Simulation summary

Calculations on cubic double perovskite strontium aluminum tantalate with r²SCAN yield an average volume per atom of 11.8 Å^3/atom.
With PBE, we obtain for WTiO4 (space group Cmmm) an average volume per atom of 11.1 Å^3/atom.
With PBE, we obtain for FeCoSi4 (space group R-3m) (-2.4% isotropic strain within the (0001) plane) an average volume per atom of 12.7 Å^3/atom.
With PET-OMAD-S (machine-learned potential), we obtain for CsBi2 (space group Fd-3m) an average volume per atom of 37.1 Å^3/atom.
With PET-MAD-S 1.6 (machine-learned potential), we obtain for Ba3WS6 (space group Fm-3m) (under 1.5 GPa) an average volume per atom of 28.2 Å^3/atom.
Calculations on PrHg2 (space group P6/mmm) with SevenNet-0 (machine-learned potential) (remark: not the ground state) yield an average volume per atom of 26.5 Å^3/atom.
With r²SCAN, we obtain for ordered Mg0.5Zn0.5O (space group P-4m2) (+1.5% isotropic strain within the (001) plane) an average volume per atom of 11.9 Å^3/atom.
With PBE, we obtain for YScAlN3 (space group I4mm) an average volume per atom of 12.0 Å^3/atom.
Calculations on HfSnS4 (space group P-3m1) with PBE+D3(BJ) yield an average volume per atom of 22.1 Å^3/atom.
Calculations on HfPtS4 (space group P2/m) (+1% isotropic strain within the (100) plane) with PBE+D3(BJ) yield an average volume per atom of 20.0 Å^3/atom.
With r²SCAN, we obtain for Y2AlSi2 (space group Immm) (+0.75% biaxial strain in the (001) plane) an average volume per atom of 20.6 Å^3/atom. When unstrained Y2AlSi2 (Immm) is measured, the volume is 20.17 Å³/atom (diffraction).
Calculations on Bi2SbSe3 (space group P3m1) (+2% isotropic strain within the (0001) plane) with PET-OMAD-S+D3(BJ) (machine-learned potential) yield an average volume per atom of 27.0 Å^3/atom.
With PET-OMat-S (machine-learned potential), we obtain for La2IrIn8 (space group P4/mmm) an average volume per atom of 25.8 Å^3/atom. Measurements on it find a volume of 24.79 Å³/atom (293 K, diffraction).
Calculations on rock-salt silver(I) chloride (space group Fm-3m) with PET-OMat-S+D3(BJ) (machine-learned potential) yield an average volume per atom of 20.8 Å^3/atom. As measured, AgCl (Fm-3m) has a volume of 21.33 Å³/atom (diffraction).
Calculations on cubic cesium lead trifluoride (space group Pm-3m) with PBE+D3 yield an average volume per atom of 23.2 Å^3/atom. As measured, it has a volume of 22.12 Å³/atom (diffraction).
With PBE, we obtain for Sn5SiGe6 (space group P31m) (+1% isotropic strain within the (0001) plane) an average volume per atom of 28.9 Å^3/atom.